Computed values

Compound; Space group; Case; Functional; Remark; Top optical phonon [cm-1]; expt.
Hf₂W₅N₇; C2/m, monoclinic; -; PET-OMAD-S (machine-learned potential); without LO-TO splitting; 667; -
Li2GeS3; Cc; -; PET-OMat-S+D3(BJ) (machine-learned potential); without LO-TO splitting; 435; -
hcp Al; P6₃/mmc, hexagonal; (0001)-plane biaxial strain: -0.5%; EAM (force field); without LO-TO splitting; 295; -
CuAlO2; R-3m; -; MACE-MPA-0 (machine-learned potential); without LO-TO splitting; 588; highest zone-centre phonon = 767.2 cm⁻¹ (rhombohedral delafossite, Raman spectroscopy)